At the LDA level, Cd6S3SeTe2 [P3m1] shows a heat of formation of -0.50 eV per atom. According to r2SCAN+rVV10, trigonal Mo2NbS8Ti [P3m1, no. 156] (-1% uniaxial strain along [1-100]) has a D(E) averaged from about 0.4 eV below to about 0.4 eV above EF of 0.273 states/eV per atom. At the GGA-PBEsol level, trigonal BeS3SeZn3 [P3m1, no. 156] shows a calculated density of 4.210 g/cm^3, a nearest-neighbor distance averaged over all atoms of 2.278 angstrom, an a of 3.741 angstrom, a c lattice constant of 12.37 angstrom and an avg. NN distance at the Be site (4 neighbors) of 2.237 angstrom. According to GGA-PBEsol, Hf2ZrTiO8 [P-42m] (+2.4% biaxial strain in the (001) plane) (remark: doubtful) has a me* of 2.55 mₑ. According to optB88-vdW, trigonal C5Si3Sn2 [P3m1, no. 156] has a heat of formation of 0.38 eV per atom. According to GGA-PBE, monoclinic Al2Ga3InP6 [Pm, no. 6] has a VRH shear modulus G of 45.66 GPa, a VRH-averaged elastic modulus E of 114.0 GPa, a Poisson's ratio (Hill) of 0.248, an empirical-model Hv of 6.895 GPa and a longitudinal sound velocity vl (polycrystalline) of 6.155 km s⁻¹. At the MACE-MPA-0 (machine-learned potential) level, monoclinic GeSi [P2_1/m, no. 11] (+2% biaxial strain in the (001) plane) (remark: without LO-TO splitting) shows a highest optical phonon frequency at Γ of 399 cm-1. In experiments on Si0.5Ge0.5 (diamond-type random alloy, Fd-3m), the highest zone-centre phonon is 490 cm⁻¹ (film, 300 K, Raman scattering). At the rigid-ion Morse (force field) level, kyanite (Al2O5Si) [P-1, no. 2] shows a VRH shear modulus G of 114.3 GPa and a VRH-averaged elastic modulus E of 289.4 GPa. In the lab, it shows a shear modulus of 96.6 GPa (kyanite, 298 K). In the lab, Al2O5Si (sillimanite, Pnma) shows a Young's modulus of 236 GPa (single crystal, isotropic average). According to PET-OMat-S (machine-learned potential), monoclinic Fe2Ni8PdPt [P2/m, no. 10] has a bulk elastic modulus of 171 GPa. According to GGA-PBEsol, orthorhombic AgAl4CoNi2 [Pmmm, no. 47] has an average volume per atom of 12.7 A^3/atom. According to GGA-PBE, tetragonal Ge5N8Sn [I-4, no. 82] has a calculated density of 5.726 g/cm^3, a nearest-neighbor distance averaged over all atoms of 1.880 angstrom, an a of 6.988 angstrom, a c lattice constant of 7.053 angstrom and an avg. NN distance at the Sn site (4 neighbors) of 2.017 angstrom. At the GGA-PBEsol level, orthorhombic AgCs2S4Ta [Fddd, no. 70] (+1.5% uniaxial strain along [100]) shows an a of 5.966 angstrom, a lattice parameter b of 13.99 angstrom, a c lattice constant of 24.37 angstrom, a calculated density of 4.460 g/cm^3, a nearest-neighbor distance averaged over all atoms of 2.633 angstrom and a minimum first-shell coordination distance d_min of S of 2.288 angstrom. Experimentally, AgCs2S4Ta (Fddd) has a = 5.976, b = 14.098, c = 24.61 Å (diffraction, on the paper's own axes). At the HSE03 level, ScGa2AlN4 [Pm] shows a calculated lowest direct band-gap energy E_dir of 3.639 eV. According to GGA-PBE, tetragonal GaLaNi2Si [I4mm, no. 107] has a calculated density of 6.816 g/cm^3, a nearest-neighbor distance averaged over all atoms of 2.509 angstrom, an a of 4.175 angstrom, a c lattice constant of 9.901 angstrom and an avg. NN distance at the Ga site (5 neighbors) of 2.483 angstrom. According to HSEsol, monoclinic O8SiTi3 [C2/m, no. 12] (-2% biaxial strain in the (001) plane) has a calculated bandgap of 3.03 eV. According to GGA-PBEsol, Ruddlesden-Popper O4SnSr2 [I4/mmm, no. 139] (+1.6% biaxial strain in the (110) plane, other dimensions held) has a me* of 0.34 mₑ.